Calculated properties

Calculations on tetragonal BLiO4Si in I-4 (-0.8% (001) biaxial strain) with GLLB-SC yield a calculated smallest direct gap of 11.07 eV.

With HSE06 hybrid DFT, we obtain for rutile-type F2Zn a calculated smallest direct gap of 6.066 eV. In experiments on it, the band gap is 7.0 eV.

Calculations on Li2O in Fm-3m (at 6 GPa) with HSE06@PBE yield a calculated smallest direct gap of 7.616 eV.

Calculations on cubic CaF2 in Fm-3m with PBE0@PBE yield a calculated smallest direct gap of 10.60 eV. Experimentally, it has a smallest direct gap of 12.1 eV (far-UV reflectance).

With GGA-PBEsol, we obtain for rhombohedral CLiNO in R3m a calculated smallest direct gap of 4.808 eV.

With r2SCAN meta-GGA, we obtain for hexagonal AsKSn in P6_3mc a calculated smallest direct gap of 0.782 eV.

With GGA-PBE, we obtain for InP ((111) plane strained biaxially by +1.5%, remaining dimensions unchanged) a calculated smallest direct gap of 0.435 eV. When unstrained InP (sphalerite, F-43m) is measured, the band gap is 1.35 eV (at Γ).

Calculations on trigonal AlN2Y in P3m1 ((0001) plane strained biaxially by +2%, remaining dimensions unchanged) with rSCAN yield a calculated smallest direct gap of 2.581 eV.

Calculations on dolomite-type Cd0.5Mg0.5CO3 with GGA-PBEsol yield a calculated smallest direct gap of 4.546 eV.

Calculations on cubic ILi in Fm-3m ((001) plane strained biaxially by +1.5%, remaining dimensions unchanged) with GW (G0W0 from PBE) yield a calculated smallest direct gap of 5.963 eV. In experiments on unstrained ILi (Fm-3m), the band gap is 5.9 eV.

Calculations on β-CN2Sr in R-3m (-0.8% (0001) biaxial strain) with HSE06@PBE yield a calculated smallest direct gap of 5.471 eV.

Calculations on SeZn (at a pressure of 1 GPa) with B3PW91 yield a calculated smallest direct gap of 2.624 eV. Experimentally, SeZn (cubic, F-43m) at ambient pressure has a band gap of 2.8 eV.

With GW (G0W0 from LDA), we obtain for B4 MgSe a calculated smallest direct gap of 3.809 eV. When MgSe (zincblende, F-43m) is measured, the band gap is 4.0 eV.

With GGA-PBE, we obtain for TeZn (+0.8% (001) biaxial strain) a calculated smallest direct gap of 1.264 eV. As measured, unstrained TeZn (F-43m) has a band gap of 2.2 eV (approximate).

Calculations on trigonal GaInN3Sc in P3m1 with r2SCAN meta-GGA yield a calculated smallest direct gap of 2.315 eV.

Calculations on brucite (H2MgO2) (uniaxial [11-20] strain of -0.5%) with GW (G0W0 from PBE) yield a calculated smallest direct gap of 7.476 eV.